Computed values

With DFT-r2SCAN, we obtain for an isolated sheet of ZnBr₂ an a of 3.752 Å, a nearest-neighbor distance averaged over all atoms of 2.621 Å, a thickness excluding van der Waals radii of 2.951 Å and an avg. distance from Zn to its 6 NNs of 2.621 Å.
With PBE+D3(BJ), we obtain for Mg substituting for Al (site 2 of 2) in Al2Te3 [R3] (6.25% Mg) an a of 7.133 Å, a c-axis lattice parameter of 20.84 Å, an average distance from the impurity site to the 4 nearest atoms of 2.806 Å and a relative change in volume per atom of -0.298 %.
With DFT-PBEsol, we obtain for N substituting for O in La2O3 [P6/mmm] (under +2% of biaxial strain in the (0001) plane, 1 in 18) an a of 6.425 Å, a c-axis lattice parameter of 3.247 Å, an average distance from the impurity site to the 4 nearest atoms of 2.518 Å and a relative change in volume per atom of 0.419 %.
With DFT-PBE, we obtain for BeZnO₂ [I4̄2d] an a of 4.302 Å and a c-axis lattice parameter of 8.017 Å.
With rev-vdW-DF2, we obtain for a Bi dopant on a Mo site (Bi_{Mo}) (site 2 of 3) in ordered W₀.₂₅Mo₀.₇₅S₀.₂₅Te₁.₇₅ [P3m1] (with 11.1% bismuth) an a of 3.540 Å, a c-axis lattice parameter of 27.68 Å, an average distance from the impurity site to the 6 nearest atoms of 3.035 Å and a relative change in volume per atom of 2.975 %.
With DFT (LDA), we obtain for cobalt blue (CoAl₂O₄) an a of 8.010 Å. Experiment gives CoAl2O4 (Fd-3m) a = 8.107 Å (spinel, normal spinel).
With DFT (LDA), we obtain for wurtzite GaAs [P63mc] an a of 3.969 Å, a c-axis lattice parameter of 6.544 Å, a density of 5.382 g/cm3, a nearest-neighbor distance averaged over all atoms of 2.435 Å and a smallest interatomic separation of 2.435 Å. Experimentally, GaAs (P63mc) has a = 3.989, c = 6.564 Å (powder). Experimentally, GaAs (cubic, F-43m) has a density of 5.32 g/cm³ (298 K).
Calculations on a Zr dopant on a Ti site (Zr_{Ti}) in TiSi [Cmmm] (with 6.25% zirconium) with DFT (LDA) yield an a of 3.604 Å, a cell parameter along the b axis of 4.125 Å, a c-axis lattice parameter of 3.776 Å, an average distance from the impurity site to the 12 nearest atoms of 2.784 Å and a relative change in volume per atom of 1.589 %.
Calculations on a Ge dopant on a N site (Ge_{N}) in Al₃NO₃ [R3̄m] (1 in every 4 substituted) with DFT-PBEsol yield an a of 5.714 Å, a c-axis lattice parameter of 14.65 Å, an average distance from the impurity site to the 4 nearest atoms of 2.256 Å and a relative change in volume per atom of 7.505 %.
Calculations on TeO2 [P43212] with DFT-PBE yield an a of 4.976 Å and a c-axis lattice parameter of 7.628 Å. Experiment gives TeO2 (P43212) a = 4.81, c = 7.613 Å (paratellurite, tetragonal).
Calculations on TiPdSi₂ [P2₁/m] with DFT-PBEsol yield an a of 4.869 Å, a cell parameter along the b axis of 3.522 Å, a c-axis lattice parameter of 6.860 Å, a density of 5.952 g/cm3, a nearest-neighbor distance averaged over all atoms of 2.420 Å and a conventional unit-cell parameter β of 93.32 °.
With DFT-r2SCAN, we obtain for fluorite-type CoSi₂ an a of 5.313 Å. Experiment gives it a = 5.37 Å (CaF2 type).
Calculations on an As dopant on a Si site (As_{Si}) (site 4 of 5) in Si₅C₃ [Pm] (1 in every 20 substituted) with DFT-r2SCAN yield an a of 5.702 Å, a cell parameter along the b axis of 3.211 Å, a c-axis lattice parameter of 5.881 Å, a mean nearest-neighbor distance dNN of the dopant site of 1.951 Å and a relative change in volume per atom of 0.862 %.
Calculations on W substituting for Mo in MoRu7 [Cmm2] (1 in 4) with DFT-PBEsol yield an a of 5.418 Å, a cell parameter along the b axis of 8.551 Å, a c-axis lattice parameter of 4.685 Å, an average distance from the impurity site to the 12 nearest atoms of 2.683 Å and a relative change in volume per atom of 0.113 %.
Calculations on Al2AsPO8 [I-4] with DFT-PBEsol yield an a of 7.184 Å and a c-axis lattice parameter of 14.98 Å.
With DFT-PBEsol, we obtain for a slab model of the (110) surface of LiCl (ca. 7 Å thick) an a of 3.580 Å, a cell parameter along the b axis of 5.064 Å, a nearest-neighbor distance averaged over all atoms of 2.365 Å and a thickness excluding van der Waals radii of 5.495 Å.
With DFT-PBE, we obtain for a Sn dopant on a Ga site (Sn_{Ga}) (site 2 of 2) in InGa₂Al₃N₆ [P3m1] (1 in every 6 substituted) an a of 3.246 Å, a c-axis lattice parameter of 16.00 Å, an average distance from the impurity site to the 4 nearest atoms of 2.110 Å and a relative change in volume per atom of 2.587 %.
Calculations on TiSiC₂ [P3m1] with DFT-PBE yield an a of 3.197 Å and a c-axis lattice parameter of 16.02 Å.
With DFT-PBE, we obtain for an isolated sheet of ordered GaTe₀.₅Se₀.₅ an a of 3.981 Å, a nearest-neighbor distance averaged over all atoms of 2.536 Å, a thickness excluding van der Waals radii of 4.902 Å and an avg. distance from Ga to its 4 NNs of 2.569 Å.
Calculations on B substituting for Si (site 1 of 2) in HfSnSi2O8 [I-4m2] (1 in 6) with DFT-PBEsol yield an a of 6.554 Å, a c-axis lattice parameter of 5.933 Å, an average distance from the impurity site to the 4 nearest atoms of 1.493 Å and a relative change in volume per atom of -1.263 %.
With r2SCAN+rVV10, we obtain for an As dopant on a S site (As_{S}) in PdSeS [P2₁/c] (1 in every 8 substituted) an a of 5.708 Å, a cell parameter along the b axis of 5.785 Å, a c-axis lattice parameter of 7.169 Å, an average distance from the impurity site to the 3 nearest atoms of 2.391 Å and a relative change in volume per atom of -3.988 %.
Calculations on monoclinic GaTe [C2/m] with PBE+D3(BJ) yield an a of 17.09 Å, a cell parameter along the b axis of 4.107 Å and a c-axis lattice parameter of 10.35 Å. Experimentally, it has a = 17.404, b = 4.077, c = 10.456 Å (on the paper's own axes).
With DFT-PBEsol, we obtain for zincblende MgSe an a of 5.936 Å, a density of 3.280 g/cm3, a nearest-neighbor distance averaged over all atoms of 2.570 Å and a smallest interatomic separation of 2.570 Å. Measurements on MgSe (halite type, Fm-3m) find a density of 4.27 g/cm³.
With DFT-PBE, we obtain for Zr₆MnTe₂ [P31m] an a of 7.820 Å and a c-axis lattice parameter of 3.637 Å.